{"formula": "Hg₃S₄Zn", "sg": "Amm2, no. 38", "xc": "PET-MAD-S 1.6 (machine-learned potential)", "V/N [Å3/atom]": 24.3}
{"formula": "Ba3S2Te", "sg": "P-3m1", "xc": "r2SCAN meta-GGA", "enthalpy of formation [eV/atom]": -2.31}
{"formula": "La4Al3PtGe4", "sg": "C2", "xc": "PET-OMAD-S (machine-learned potential)", "compression modulus [GPa]": 78}
{"formula": "trigonal silver fulminate (AgNCO)", "sg": "R-3", "case": "at 8 GPa", "xc": "HSE06 hybrid DFT", "theoretical smallest direct gap [eV]": 4.382}
{"formula": "Na4RaP2", "sg": "R-3m", "case": "-3% uniaxial strain along [1-100], other dimensions held", "xc": "r2SCAN meta-GGA", "lowest optical phonon frequency at Γ (imaginary shown as negative) [cm-1]": 56.60}
{"formula": "half-Heusler LuPtBi", "sg": "F-43m", "xc": "r2SCAN meta-GGA", "V/N [Å3/atom]": 24.3}
{"formula": "I₄Na₂Se", "sg": "I4/mmm, no. 139", "xc": "optB88-vdW", "enthalpy of formation [eV/atom]": -0.96}
{"formula": "BaCaS₂", "sg": "R-3m, no. 166", "case": "+1.6% equibiaxial strain in (0001), other strain components zero", "xc": "DD-r2SCANH", "theoretical bandgap [eV]": 3.85}
{"formula": "AgIn₂Ir", "sg": "Pmmm, no. 47", "xc": "GGA-PBEsol", "enthalpy of formation [eV/atom]": 0.01}
{"formula": "BeO₂Rb₂", "sg": "Ibam, no. 72", "xc": "GGA-PBEsol", "hole effective mass (harmonic mean over directions) [m₀]": 2.576, "Voigt–Reuss–Hill shear modulus [GPa]": 13.29, "Young's modulus (Voigt–Reuss–Hill average) [GPa]": 34.33, "Voigt-Reuss-Hill Poisson ratio ν_VRH": 0.292, "polycrystalline longitudinal sound velocity [km/s]": 3.290}
{"formula": "NZr", "sg": "P-62m, no. 189", "xc": "GGA-PBEsol", "V/N [Å3/atom]": 12.9, "experiment": "NZr (Fm-3m): volume = 11.99 Å³/atom (diffraction)"}
{"formula": "LiSnZn", "sg": "F-43m, no. 216", "xc": "SCAN+rVV10", "enthalpy of formation [eV/atom]": -0.02}
{"formula": "Cs4AuHCl2", "sg": "P2/m", "xc": "PET-MAD-S 1.6 (machine-learned potential)", "compression modulus [GPa]": 12}
{"formula": "As₂Ga₃Sb", "sg": "P3m1, no. 156", "xc": "PET-OMAD-S (machine-learned potential)", "remark": "without LO-TO splitting", "highest phonon wavenumber at q = 0 (without LO–TO splitting) [cm-1]": 251}
{"formula": "CIN", "sg": "R3m, no. 160", "case": "P = 2 GPa", "xc": "rVV10", "V/N [Å3/atom]": 21.9}
{"formula": "BiClI₅In₂K", "sg": "P1, no. 1", "xc": "GGA-PBEsol", "lowest optical phonon frequency at Γ (imaginary shown as negative) [cm-1]": 26.41, "⟨ε_∞⟩": 5.179, "zero-frequency electronic refractive index (directional average)": 2.276}
{"formula": "Ga₂SSi", "sg": "I-42d, no. 122", "xc": "HSE06 hybrid DFT", "lowest optical phonon frequency at Γ (imaginary shown as negative) [cm-1]": 84.55}
{"formula": "AgGaO₅S", "sg": "C2/c, no. 15", "xc": "r2SCAN+D3(BJ)-ATM", "⟨ε_∞⟩": 3.340, "zero-frequency electronic refractive index (directional average)": 1.827}
{"formula": "GeOs₄Si₃", "sg": "R3, no. 146", "xc": "MS-PBEl", "V/N [Å3/atom]": 13.6}
{"formula": "Cu₂RbS₄V", "sg": "Ama2, no. 40", "case": "+6.75% [100]/[010] shear strain", "xc": "r2SCAN meta-GGA", "theoretical bandgap [eV]": 1.28, "experiment": "unstrained Cu2RbS4V (Ama2): band gap = 1.45 eV (optical measurement)"}
{"formula": "Al₂BCHf₄", "sg": "P-3m1, no. 164", "xc": "MS-PBEl", "enthalpy of formation [eV/atom]": -0.55}
{"formula": "Mg5ZnO6", "sg": "P-3m1", "case": "+1.5% biaxial strain in the (0001) plane", "xc": "HSE06+BSE", "E_b (lowest direct exciton) [eV]": 0.656, "RI at 589 nm (incl. excitons)": 1.904}
{"formula": "CdPb₄S₂Se₃", "sg": "Imm2, no. 44", "case": "in the unit cell of CdHg₄S₂Se₃", "xc": "AM05", "DOS near E_F (about ±0.2 eV) [states/eV per atom]": 0.089}
{"formula": "CoNPdPt₂", "sg": "P4/mmm, no. 123", "xc": "r2SCAN meta-GGA", "maximum site-projected spin moment [Bohr magnetons]": 1.951}
{"formula": "Ni₂Si₂Y", "sg": "I4/mmm, no. 139", "xc": "r2SCAN+SOC", "V/N [Å3/atom]": 14.8, "experiment": "volume = 14.97 Å³/atom (diffraction)"}
{"formula": "Po₃S₂Se₄", "sg": "P1, no. 1", "xc": "rVV10", "V/N [Å3/atom]": 28.9}
{"formula": "PdNi2Al", "sg": "P4/mmm", "case": "-0.5% uniaxial strain along [001]", "xc": "r2SCAN meta-GGA", "lowest optical phonon frequency at Γ (imaginary shown as negative) [cm-1]": 156.0}
{"formula": "Ag₂HgS₂Se₂Sn", "sg": "Fmm2, no. 42", "case": "+2.4% equibiaxial strain in (001), other strain components zero", "xc": "BEEF-vdW", "strain energy [meV per atom]": 7.798, "mean biaxial stress (tension positive) [GPa]": 1.797}
{"formula": "Ge₂TaV₂W", "sg": "P4mm, no. 99", "xc": "DFT-LDA", "DOS near E_F (about ±0.2 eV) [states/eV per atom]": 0.698}
{"formula": "Cu₂O", "sg": "Pn-3m, no. 224", "case": "+3% strain along the [110] axis, no transverse cell relaxation", "xc": "PBEsol+D3(BJ)", "theoretical smallest direct gap [eV]": 0.434, "experiment": "unstrained Cu2O (cuprite, Pn-3m): band gap = 2.17 eV"}
{"formula": "CuKTe", "sg": "P-6m2, no. 187", "xc": "HSE06 hybrid DFT", "theoretical bandgap [eV]": 1.57}
{"formula": "As₂BeK₄", "sg": "R-3m, no. 166", "xc": "SevenNet-l3i5 (machine-learned potential)", "V/N [Å3/atom]": 35.6, "experiment": "volume = 34.33 Å³/atom (diffraction)"}